crystal	space group	system	theory	remark	result	measured
Pt8Zr	#139	keeping the Pt8Al lattice	PBEsol	-	mean density of states in a window of roughly ±0.2 eV centred on EF 0.861 states/eV per atom	-
TaMoNiAl	F-43m	-	WC	-	mean density of states in a window of roughly ±0.2 eV centred on EF 0.489 states/eV per atom; average Fermi velocity 2.336 10⁵ m/s	-
SrAuAl2Ge	#107	pressurized to 0.5 GPa	LDA	-	mean density of states in a window of roughly ±0.2 eV centred on EF 0.257 states/eV per atom	-
RbAgSiBr6	#149	-	r²SCAN	-	formation energy -1.02 eV/atom	-
thortveitite-type Mg2As2O7	-	[010] axis strained uniaxially by +1%	HSE06	-	electron effective mass m* 0.41 m_e	-
SiSe2	I4/mcm	-	PBEsol+D3(BJ)	doubtful: it relaxed to a cell whose proportions differ from the given one's by over 8%	electron effective mass m* 0.43 m_e	-
AlGaTe2	Cm	-3% biaxial strain in the (001) plane	r²SCAN+D3(BJ)	-	cell volume per atom 29.5 Å3/atom	-
NbVI6	#162	-	LDA	-	mean density of states in a window of roughly ±0.2 eV centred on EF 0.753 states/eV per atom; spin polarization ratio near the Fermi energy 69.99 %; largest single-site spin moment (m_max) 1.877 Bohr magnetons	-
Al2Te2ClBr	#8	-	rVV10	-	formation energy -0.92 eV/atom	-
Ir2NiCuAl6	#38	pressurized to 5 GPa	PBEsol	-	mean density of states in a window of roughly ±0.2 eV centred on EF 0.328 states/eV per atom	-
LaSn2NbO6	R-3	-	r²SCAN	-	cell volume per atom 15.3 Å3/atom	-
MgCu2SnTe4	#121	-	WC	-	formation energy -0.16 eV/atom	-
CsAuS	Cmcm	-	PBEsol	-	GH 6.27 GPa; E_VRH 16.41 GPa; Voigt-Reuss-Hill Poisson ratio ν_VRH 0.309; isotropic aggregate VP 1.919 km/s; speed of sound (shear waves, polycrystal) 1.009 km/s	-
rutile-type WO2	-	pressurized to 4.5 GPa	N12-SX	-	calculated bandgap energy 0.00 eV	-
RuCoPtPd	#47	keeping the FeCoPtPd lattice	PBEsol	-	average nearest-neighbor distance ⟨dNN⟩ 2.635 Å; average of the 12 shortest interatomic distances from the Ru site 2.642 Å	-
anti-La2O3-type Mg3N2	-	under biaxial strain of +3% in the (11-20) plane	HSE06	-	out-of-plane strain normal to (11-20) -1.876 %	-
Zn5Te2SSe2	#1	39% unlike-species pairs, P1 ordering	r²SCAN	-	formation energy -0.74 eV/atom	-
CoPd2Ni6	#12	-	r²SCAN	-	mean density of states in a window of roughly ±0.2 eV centred on EF 1.007 states/eV per atom; spin polarization ratio near the Fermi energy -75.52 %; largest single-site spin moment (m_max) 2.091 Bohr magnetons	-
CsCl-type TiRu	-	-	PBEsol	doubtful: two programs disagree under PBEsol	real refractive index (589 nm) 5.086; extinction coefficient κ (λ = 193 nm) 2.647	-
CsScTe2	#40	-	HSE06	-	formation energy -1.35 eV/atom	-
Pt3Mg	#139	-	TM	doubtful: it includes the strain energy of another functional's geometry	formation energy -0.42 eV/atom	Pt3Mg (Pm-3m): formation enthalpy = -178 kJ/mol (at 298 K, by solution calorimetry)
MoRu	#221	-	PBEsol	doubtful: the cell is unstable against strain in DFT	C11 49.15 GPa; C12 416.4 GPa; C44 86.25 GPa	-
Mo3W3Sn2	#148	-	SevenNet-l3i5 (machine-learned potential)	-	bulk modulus B 204 GPa	-
Mg3Pb3Se2Te4	#156	-	HSE06	-	calculated bandgap energy 0.87 eV	-
FeTe	#225	keeping the GaTe lattice	AM05	-	mean density of states in a window of roughly ±0.2 eV centred on EF 2.905 states/eV per atom; average Fermi velocity 1.629 10⁵ m/s; spin polarization ratio near the Fermi energy -80.76 %; largest single-site spin moment (m_max) 3.103 Bohr magnetons	unstrained FeTe (P4/nmm): ordered moment = 2.3 μB (for Fe, approximate)
WRuCoAl	#47	-	BEEF-vdW	doubtful: it includes the strain energy of another functional's geometry	formation energy -0.17 eV/atom	-
PtC2O4	#14	-	LDA	-	formation energy -1.00 eV/atom	-
HfOs4Zn2Ge	P4/mmm	-	HSE06	-	cell volume per atom 14.5 Å3/atom	-
AlB2-type ZrB2	-	[0001] axis strained uniaxially by +2%	PBEsol	-	calculated bandgap energy 0.00 eV	-
stannite Cu2ZnSiS4	#121	-	PET-OMat-S (machine-learned potential)	-	formation energy -0.56 eV/atom	-
HgZnSeTe	#31	[100] axis strained uniaxially by +1%	PET-OMAD-S (machine-learned potential)	-	E(ε) − E(0) 0.377 meV per atom; uniaxial stress (tension positive) 0.434 GPa	-
MoSi3C4	#42	ordered Aem2 structure	r²SCAN	doubtful	energy relative to the Pmm2 ordering 35.02 meV per atom	-